We ran HSEsol+SOC on RuIr3 (space group Cmmm) and found that its cell volume per atom is 14 Å^3/atom.
When AlO8ScTa2 (space group P2/m) is calculated with MACE-MPA-0 (machine-learned potential), the cell volume per atom is 11 Å^3/atom.
When zinc-blende AlN is calculated with optB88-vdW, the cell volume per atom is 11 Å^3/atom. When AlN (P63mc) is measured, the volume is 10.43 Å³/atom (diffraction).
We ran HSE06 on YSc3As3S (space group Amm2) and found that its cell volume per atom is 21 Å^3/atom.